First-principles data

Q: What does r2SCAN give for CoPt4Cu3 (I4/mmm, #139)?
A: The heat of formation is -0.2 eV/atom.

Task: estimate the SCAN result for PbAg2GeO4 (I222) (at 12 GPa).
Answer: cell volume per atom 13 A^3/atom

Task: estimate the LDA result for coesite (SiO2) (+2% biaxial strain in the (100) plane).
Answer: calculated minimum direct band gap 5.524 eV
When unstrained SiO2 (P42/mnm) is measured, the optical gap is 8.75 eV (single crystal, 290 K, optical absorption threshold).

Q: What does r2SCAN+D3(BJ) give for ScHI2 (R3m, #160) (+1.5% shear strain between [1-100] and [0001]) (remark: doubtful: the result may have an error that comes from the set-up or the analysis)?
A: The conduction-band effective mass is 1.06 m_e.

Task: estimate the PET-OMat-S (machine-learned potential) result for Y3Tl (Pm-3m, #221).
Answer: bulk modulus B0 46 GPa

Q: What does r2SCAN give for NbCoSi (F-43m, #216)?
A: The heat of formation is -0.6 eV/atom.

Task: estimate the PBE0-1/3 result for InGa3As2Sb2 (Pmm2).
Answer: calculated minimum direct band gap 1.268 eV

Q: What does PBEsol+D3(BJ) give for Bi2Te3 (P-3m1)?
A: The conduction-band effective mass is 0.11 m_e.
In experiments on Bi2Te3 (tetradymite, R-3m), the electron mass is 0.58 m_e (density-of-states).